Computed values

titanium disulphide (TiS₂), freestanding sheet / PBEsol / lowest Γ-point phonon frequency excluding acoustic modes (imaginary reported as negative): 176.7 1/cm
SnSiGe₂ in R3m / PBEsol / atomic volume: 24.8 Å³/atom
alpha-quartz SiO2 in P3221, at 10 GPa / PBE (remark: doubtful) / hole effective mass (harmonic mean over directions): 3.876 m₀
RuNiCo in P3m1, on the lattice of RuIrCo / PBEsol (remark: doubtful) / total magnetic moment per atom: 0.00 μ_B/atom
NaBiZr₂O₆ in P4mm / MACE-MPA-0 (machine-learned potential) / formation energy from the elements: -2.66 eV/atom
copper(II) sulphide (CuS) in P4₂/mmc / PBE / density of states within about 0.2 eV of the Fermi energy: 0.387 states/eV per atom / average electron speed at the Fermi level: 6.276 10⁵ m/s
Co₃Pd in P4/mmm / LDA / total magnetic moment per atom: 1.34 μ_B/atom
perovskite strontium ferrate(IV), spins alternating (001) planes / PBE / total magnetic moment per atom: 0.00 μ_B/atom [experiment: SrFeO3 (Pm-3m): saturation moment per atom = 0.7 μB (in a saturating field, 4 K, pulsed-field magnetization along [111])]
Mo₄HgPb in C2/m, at 12 GPa / r2SCAN / theoretical energy gap: 0.00 eV
ScTaNO in P-6m2 / PBE / density of states within about 0.2 eV of the Fermi energy: 0.523 states/eV per atom
Ba₂HfZrO₆ in P4/mmm / PBEsol (remark: doubtful) / hole effective mass (harmonic mean over directions): 1.208 m₀
V₂CrTa₃C₆ in C2/m, +2.4% biaxial strain in the (100) plane / PBE / theoretical energy gap: 0.00 eV
YAgCr₂O₆ in Pmn2₁ / PBE+U / total magnetic moment per atom: 0.40 μ_B/atom
Ru₂PtAg in P3m1, at 12 GPa / LDA / theoretical energy gap: 0.00 eV
TaVO5 in P21/m / PET-MAD-S 1.6 (machine-learned potential) / atomic volume: 12.9 Å³/atom [experiment: TaVO5 (Pnma): volume = 16.19 Å³/atom (diffraction)]
KLiMn₃O₆ in C2, at 12 GPa / PBEsol / total magnetic moment per atom: 0.27 μ_B/atom